First-principles data

HSE06 run on tetragonal LaCuIrGe2 (lanthanum copper iridium germanide) (space group I-4m2, no. 119), (100) slab, d_slab = 8.3 Å finished: work function Φ = 3.6 eV
PBEsol run on tetragonal CaSnSe2 (calcium tin selenide) (space group P4/mmm, no. 123) finished: mean atomic volume = 26 A^3/atom
r2SCAN run on Sc5NO5 (space group C2/m), (100) surface, 14.0 Å film finished: specific surface energy = 2.6 J/m2
HISS run on orthorhombic AgCu2AuSn2 intermetallic (space group Cmcm, no. 63), (010) slab, d_slab = 12.6 Å finished: theoretical bandgap = 0.0 eV
r2SCAN run on rhombohedral Sc2Te3 (scandium telluride) (space group R-3c, no. 167) finished: theoretical bandgap = 0.7 eV
LDA run on orthorhombic Ti5WRu6 intermetallic (space group Immm, no. 71) (remark: doubtful: it includes the strain energy of another functional's geometry) finished: E_f = -0.6 eV/atom
r2SCAN run on tetragonal LaYAlGa intermetallic (space group I-4m2, no. 119) finished: crystal density = 5.359 g/cm3, nearest-neighbor distance averaged over all atoms = 3.196 Å, average nearest-neighbor distance around Al (CN = 8) = 3.196 Å, average nearest-neighbor distance around Ga (CN = 8) = 3.196 Å
PBEsol+DMFT run on cubic Fe5Si3 (iron silicide) (space group Im-3m, no. 229) finished: largest persistent d-electron local moment in the paramagnet = 2.212 μB, maximum short-time (τ = 0) d-shell moment = 2.506 μB
r2SCAN run on alpha-Zn3V2O8, tin-on-vanadium substitution, substitution level 1/4 finished: theoretical largest energy gap near the Fermi level = 2.905 eV, theoretical energy gap between occupied and unoccupied states = 0.000 eV [experiment: undoped Zn3V2O8 (Cmce): band gap 2.96 eV (powder, UV-vis absorption edge with integrating sphere)]
rVV10 run on orthorhombic AgC4N3 (space group Ima2, no. 46), bromine-on-silver substitution, substitution level 1/4 finished: ΔE_sub = 0.9 eV
WC run on Cd4AtCl7 (space group P1) (remark: doubtful: it includes the strain energy of another functional's geometry) finished: energy of mixing ΔE_mix (reference states: CdAt2 and CdCl2, both in space group I-42d) = 0.503 meV per atom
TM run on Pb2TiNbO6 (space group P4/mmm), Hf substituting for Ti, 1 in 4 (remark: doubtful: it includes the strain energy of another functional's geometry) finished: ΔE_sub = -0.7 eV